Computed values

* monoclinic C18H14ClNO2 [P21]: r²SCAN+rVV10 mean atomic volume 10 Å³ per atom
* triclinic C6H9CdCl2N3S [P-1]: r²SCAN+rVV10 mean atomic volume 12 Å³ per atom [observed: volume 12.17 Å³/atom (150 K, diffraction)]
* Cs2Cu3CoF10 [P-1]: r²SCAN+U mean atomic volume 16 Å³ per atom
* rhombohedral SrPd2Au [R-3m]: r2SCAN mean atomic volume 20 Å³ per atom
* monoclinic Ti6NbAl3 [P21/m]: r2SCAN mean atomic volume 17 Å³ per atom
* Y2Cu3Ga4Al [P-4m2]: r2SCAN mean atomic volume 17 Å³ per atom
* monoclinic C13H14BrNO3 [C2]: r²SCAN+rVV10 mean atomic volume 10 Å³ per atom
* monoclinic BaPd3As2 [C2/m]: r2SCAN mean atomic volume 20 Å³ per atom